{"compound": "orthorhombic Nb2HfO7", "space_group": "No. 62", "method": "r²SCAN+rVV10", "mean atomic volume [Å3/atom]": 12}
{"compound": "rhombohedral CuY3As2O2", "space_group": "No. 160", "method": "r²SCAN+rVV10", "mean atomic volume [Å3/atom]": 18}
{"compound": "Ta2VBi", "space_group": "I4/mcm", "method": "r²SCAN+rVV10", "mean atomic volume [Å3/atom]": 19}
{"compound": "BaNiSi2O6", "space_group": "I4/mmm", "method": "PBEsol", "mean atomic volume [Å3/atom]": 13}
{"compound": "rhombohedral InY4N5", "space_group": "No. 160", "method": "r2SCAN", "mean atomic volume [Å3/atom]": 15}
{"compound": "monoclinic ZnLaO2", "space_group": "No. 14", "method": "r2SCAN", "mean atomic volume [Å3/atom]": 17}
{"compound": "monoclinic RhSr3O5", "space_group": "No. 15", "method": "r2SCAN", "mean atomic volume [Å3/atom]": 15}
{"compound": "CsMnSe2", "space_group": "I-4m2", "method": "r2SCAN", "mean atomic volume [Å3/atom]": 31}
{"compound": "triclinic RuCsClO6", "space_group": "No. 2", "method": "r2SCAN", "mean atomic volume [Å3/atom]": 22}
{"compound": "monoclinic Re2FeMn2F15", "space_group": "No. 9", "method": "r²SCAN+U", "mean atomic volume [Å3/atom]": 14}
{"compound": "trigonal MoZn3O5", "space_group": "No. 143", "method": "r2SCAN", "mean atomic volume [Å3/atom]": 11}
{"compound": "monoclinic Cu5Si3", "space_group": "No. 11", "method": "r2SCAN", "mean atomic volume [Å3/atom]": 13}
{"compound": "Fe2O3", "space_group": "R-3", "method": "r²SCAN+U", "mean atomic volume [Å3/atom]": 11, "expt.": "Fe2O3 (R-3c): volume = 10.04 Å³/atom (diffraction)"}
{"compound": "cubic lithium hydride (LiH)", "space_group": "No. 216", "method": "HSEsol", "mean atomic volume [Å3/atom]": 10, "expt.": "LiH (Fm-3m): volume = 8.45 Å³/atom (diffraction)"}
{"compound": "monoclinic Al3AgO5", "space_group": "No. 12", "method": "r2SCAN", "mean atomic volume [Å3/atom]": 11}
{"compound": "monoclinic Hf3GaN5", "space_group": "No. 12", "method": "r2SCAN", "mean atomic volume [Å3/atom]": 12}